HSE06+D3 run on Os3 Pd1 Pt1 Ru5 (R-3m, rhombohedral) finished: cell volume per atom = 13.3 Å³/atom
DFT (r2SCAN) run on Ba4 Ge1 Mn8 O27 Sr5 (R-3m, rhombohedral) finished: cell volume per atom = 12.8 Å³/atom
r2SCAN+rVV10 run on Co2 P1 Si1 Ta1 Ti1 (P-4m2, tetragonal) finished: cell volume per atom = 13.8 Å³/atom
r2SCAN+rVV10 run on Cs1 H1 Hf20 Te8 (Pmm2, orthorhombic) finished: cell volume per atom = 27.6 Å³/atom
DFT (r2SCAN) run on Co16 Fe7 Na1 P1 Sn7 (F-43m, cubic) finished: cell volume per atom = 13.0 Å³/atom
DFT (r2SCAN) run on Ge2 Re4 Zr1 (P42/mnm, tetragonal) finished: cell volume per atom = 16.1 Å³/atom
r2SCAN+rVV10 run on Ba1 Ga4 K2 Si8 Te24 (P422, tetragonal) finished: cell volume per atom = 35.6 Å³/atom
DFT (r2SCAN) run on Pt2As (P-62m) finished: cell volume per atom = 16.2 Å³/atom
r2SCAN+U+rVV10 run on YAgP2S6 (Cc) finished: cell volume per atom = 22.7 Å³/atom
DFT (r2SCAN) run on C1 N1 Zr2 (R-3m, rhombohedral) finished: cell volume per atom = 12.6 Å³/atom
DFT (r2SCAN) run on Sc2GeSe (Cmcm) finished: cell volume per atom = 19.7 Å³/atom
DFT (r2SCAN) run on C5 La3 Nb4 (Immm, orthorhombic) finished: cell volume per atom = 18.0 Å³/atom
DFT (r2SCAN) run on Ti2TaMoC4 (P63/mmc) finished: cell volume per atom = 10.4 Å³/atom
hybrid DFT (HSE06) run on Ag1 At1 Mn12 Se12 (R3, rhombohedral) finished: cell volume per atom = 26.6 Å³/atom
DFT (r2SCAN) run on Al2 C1 (P63/mmc, hexagonal) finished: cell volume per atom = 13.1 Å³/atom
r2SCAN+rVV10 run on Cs2KCa2F7 (I4/mmm) finished: cell volume per atom = 19.2 Å³/atom
DFT (r2SCAN) run on Bi1 K2 Mg2 Sb1 (P4mm, tetragonal) finished: cell volume per atom = 32.8 Å³/atom
DFT (r2SCAN) run on Al3NbO4(PO4)2 (P31) finished: cell volume per atom = 14.4 Å³/atom
r2SCAN+rVV10 run on F2 O4 Sn1 Te1 (P2/c, monoclinic) finished: cell volume per atom = 12.2 Å³/atom
DFT (r2SCAN) run on CsBa6Zr7O21 (P2/m) finished: cell volume per atom = 15.0 Å³/atom
DFT (r2SCAN) run on N21 Na2 Sb6 Sc24 (C2/m, monoclinic) finished: cell volume per atom = 14.9 Å³/atom
DFT (r2SCAN) run on Ge1 Pt1 Sn1 (P21/c, monoclinic) finished: cell volume per atom = 20.8 Å³/atom
DFT (r2SCAN) run on Hf1 Os8 Sc3 (P3m1, trigonal) finished: cell volume per atom = 16.5 Å³/atom
r2SCAN+U run on BaNiO3 (R-3m) finished: cell volume per atom = 12.9 Å³/atom; vs measured: BaNiO3 (P63mc): volume 13.20 Å³/atom (diffraction)
DFT (r2SCAN) run on As2 Co1 Fe1 Hf1 Ta1 (Pmn21, orthorhombic) finished: cell volume per atom = 15.6 Å³/atom
DFT (r2SCAN) run on Br4 In1 Sn1 (C2/m, monoclinic) finished: cell volume per atom = 36.0 Å³/atom
r2SCAN+U+rVV10 run on Mn1 O7 Se2 (C2/c, monoclinic) finished: cell volume per atom = 15.0 Å³/atom
r2SCAN+rVV10 run on K2 Sn1 Te4 Zr1 (P2/c, monoclinic) finished: cell volume per atom = 34.0 Å³/atom
r2SCAN+rVV10 run on Ag1 Cd2 Hg1 In1 S4 Te1 (C2221, orthorhombic) finished: cell volume per atom = 26.5 Å³/atom
DFT (r2SCAN) run on Nd8 O32 Si1 V7 (I222, orthorhombic) finished: cell volume per atom = 14.4 Å³/atom
DFT (r2SCAN) run on K1 O1 Rb1 (Pnma, orthorhombic) finished: cell volume per atom = 21.2 Å³/atom
r2SCAN+U+rVV10 run on Ni3 O15 Se4 (C2/c, monoclinic) finished: cell volume per atom = 12.7 Å³/atom